Calculated properties

crystal  symmetry  system  functional  remark  result  experimental value
CdScRhPt  F-43m  -  r²SCAN  -  N(E) within ~0.2 eV of EF 0.519 states/eV per atom; average Fermi velocity 4.057 10⁵ m/s; elastic modulus C11 148.5 GPa; elastic modulus C12 160.0 GPa; elastic modulus C44 78.82 GPa  -
trigonal calcium lead chloride Ca2PbCl6  P-31m, no. 162  +1.5% biaxial strain in the (0001) plane  vdW-DF-cx  -  atomic volume 29.1 Å^3/atom  -
L12 CoPt3  -  -  PET-OMat-S (machine-learned potential)  -  atomic volume 14.6 Å^3/atom  volume = 14.06 Å³/atom (diffraction)
tetragonal U3Si2B2  I4/mmm, no. 139  -  MACE-MPA-0 (machine-learned potential)  -  ΔEf -0.04 eV atom⁻¹  -
monoclinic sodium gold cobalt oxide Na2AuCoO4  Pm, no. 6  at 8 GPa  LMBJ  -  largest on-site spin moment 1.946 μ_B  -
monoclinic Te2PtS6  C2/m, no. 12  +1.5% uniaxial strain along [010]  LDA  -  computed direct gap Eg,dir 0.723 eV  -
rhombohedral gallium (Ga)  R-3m, no. 166  -0.75% biaxial strain in the (0001) plane  r²SCAN  -  atomic volume 21.4 Å^3/atom  unstrained Ga (Cmcm): volume = 18.63 Å³/atom (220 K, diffraction)
tetragonal platinum germanide Pt3Ge  I4/mcm, no. 140  at 3 GPa  PBEsol  doubtful: the average over energy may be far from the value at the Fermi level itself, and can even change the other way  N(E) within ~0.2 eV of EF 0.245 states/eV per atom  -
monoclinic Ca2N2Br  C2/c, no. 15  +1% biaxial strain in the (010) plane, other dimensions held  r²SCAN  -  average nearest-neighbour interatomic distance 2.035 Å; shortest Ca–X distance (X in the first shell) 2.242 Å; maximum first-shell bond length around calcium 2.735 Å  -
hexagonal ordered Hf0.5Zr0.5N  P-6m2, no. 187  -  MACE-MPA-0 (machine-learned potential)  -  atomic volume 12.0 Å^3/atom  -
Sn3Si3N8  C2  -  GLLB-SC  doubtful  harmonic mean of the directional hole effective masses 1.685 m_0  -
rhombohedral GaBP2  R3m, no. 160  -  PBEsol  -  atomic volume 15.6 Å^3/atom  -